First-principles data

compound; space group; case; functional; remark; result; experimental value
Cd₂Sc₃InO₈; #166; -; MACE-MPA-0+D3(BJ) (machine-learned potential); -; "Hill shear modulus 48.43 GPa; isotropic Young's modulus in the Voigt–Reuss–Hill (VRH) scheme 130.3 GPa; ω_max(Γ) of the simulation cell 606.8 cm⁻¹; alloy formation enthalpy from the Fd-3m parent compounds CdIn₂O₄ and CdSc₂O₄ 16.75 meV atom⁻¹; Poisson's ratio ν_H in the Hill approximation 0.345; aggregate compressional wave velocity V_P 6.189 km/s"; -
Hf₃ZrTa₂Nb₂Ge₄; #5; -; DFT (r2SCAN); -; "average distance d_avg from Zr to the 5 nearest atoms 2.792 Å; average distance d_avg from Hf to the 5 nearest atoms 2.791 Å"; -
chalcopyrite AgGaS₂; #122; +1.5% uniaxial deformation along [001]; DFT-PBEsol; without LO-TO splitting; maximum zone-center phonon frequency (no LO-TO splitting) 350 cm⁻¹; unstrained AgGaS2 (I-42d): highest zone-centre phonon = 368 cm⁻¹ (a transverse E mode)
Cu₂HgSnSe₂Te₂; #42; +1% uniaxial deformation along [010]; optB88-vdW; -; "electronic density of states near the Fermi level (within about 0.2 eV) 0.141 states/eV per atom; energy relative to the unstrained structure 0.423 meV atom⁻¹; tension-positive uniaxial stress 0.413 GPa"; -
Ca₃Ta₂O₈; #166; -; hybrid DFT (HSE06); -; formation enthalpy -3.01 eV/atom; -
Rb₂PdF₅; #123; (100) biaxial strain, ε = -2.4%; DFT (r2SCAN); without LO-TO splitting; maximum zone-center phonon frequency (no LO-TO splitting) 601 cm⁻¹; -
Pb₄SnS₅; #166; constrained to the Pb₄SnSe₅ lattice; TASK; -; calculated minimum vertical band gap 1.534 eV; -
Ta₃TiV₂C₆; #156; -; PET-OMAD-S (machine-learned potential); -; "C44 203.8 GPa; Poisson's ratio ν_H in the Hill approximation 0.250; aggregate compressional wave velocity V_P 7.018 km/s; polycrystalline transverse sound velocity 4.051 km/s; Debye temperature from elastic wave velocities 620.8 K"; -
Cr3Si-type Ti₃Pt; -; (111) biaxial strain, ε = +1%; DFT (r2SCAN); -; volume per atom 16.0 A^3/atom; unstrained Ti3Pt (Pm-3n): volume = 15.91 Å³/atom (diffraction)
Na₂TlInF₆; #146; +1.5% shear, axes [0001] and [11-20]; CAM-B3LYP; -; calculated energy band gap 8.12 eV; -
Mg₃VO₄; #13; -; WC; -; magnetic moment per atom 0.00 μ_B/atom; -
CsKIn2O2; Cm; -; hybrid DFT (HSE06); -; B_0 20 GPa; -